beta-HfB₂O₅
functional: DFT-PBEsol
volume: 8.5 Å³ per atom

KHf2V3O12 (space group R-3c)
functional: DFT (r2SCAN)
volume: 16.7 Å³ per atom

cubic YSc₃C₃ (space group P2₁3, No. 198)
functional: r2SCAN+rVV10
volume: 14.4 Å³ per atom

MnPtGe (space group P-62m)
functional: DFT (r2SCAN)
volume: 15.6 Å³ per atom

monoclinic InGa₃(BO₃)₄ (space group P2₁/c, No. 14)
functional: r2SCAN+rVV10
volume: 9.0 Å³ per atom

MgPH (space group C2)
functional: hybrid DFT (HSE06)
volume: 17.4 Å³ per atom

orthorhombic LiCuP₂N₄ (space group P222₁, No. 17)
functional: DFT (r2SCAN)
volume: 9.4 Å³ per atom

LiAuO2 (space group P42/mmc)
functional: DFT (r2SCAN)
volume: 11.7 Å³ per atom

B20 RhSi (space group P213)
functional: DFT (r2SCAN)
volume: 12.8 Å³ per atom
measured: RhSi (P21/c): volume = 13.04 Å³/atom (diffraction)

monoclinic TaNb₅O₈(PO₄)₄F₂ (space group P2₁/c, No. 14)
functional: r2SCAN+rVV10
volume: 14.3 Å³ per atom

orthorhombic Cr₂GeN (space group Cmcm, No. 63)
functional: DFT (r2SCAN)
volume: 11.7 Å³ per atom

orthorhombic Cs₂MgTe₂ (space group Pnnm, No. 58)
functional: r2SCAN+rVV10
volume: 47.1 Å³ per atom

cubic LaPd₃S₄ (space group Pm3̄n, No. 223)
functional: DFT (r2SCAN)
volume: 19.4 Å³ per atom

monoclinic V₂Mo₂O₁₁ (space group P2₁/m, No. 11)
functional: DFT (r2SCAN)
volume: 12.6 Å³ per atom

BeCN2 (space group Cmc21)
functional: DFT (r2SCAN)
volume: 7.6 Å³ per atom

rhombohedral NiV₃O₆ (space group R3, No. 146)
functional: DFT (r2SCAN)
volume: 9.7 Å³ per atom

cubic YScPd₂ (space group Fm3̄m, No. 225)
functional: DFT (LDA)
volume: 18.5 Å³ per atom

LaZn3As3 (space group C2/m)
functional: DFT-PBEsol
volume: 21.6 Å³ per atom
measured: LaZn3As3 (Pnma): volume = 21.41 Å³/atom (296 K, diffraction)

tetragonal YSi₂ (space group P4₂/mmc, No. 131)
functional: DFT (r2SCAN)
volume: 19.1 Å³ per atom
measured: YSi2 (P6/mmm): volume = 17.53 Å³/atom (diffraction)

NaSn6Ge24WTe32 (space group R3m)
functional: r2SCAN+rVV10
volume: 28.2 Å³ per atom

hexagonal Zr₆AuAl₂ (space group P6̄2m, No. 189)
functional: r2SCAN+rVV10
volume: 21.1 Å³ per atom

monoclinic Li₃AlVS₄ (space group P2₁/m, No. 11)
functional: r2SCAN+rVV10
volume: 17.1 Å³ per atom

CsAg2VSe3S (space group C2)
functional: DFT (r2SCAN)
volume: 28.7 Å³ per atom

tetragonal BaCd₂As₂ (space group I4/mmm, No. 139)
functional: r2SCAN+rVV10
volume: 26.1 Å³ per atom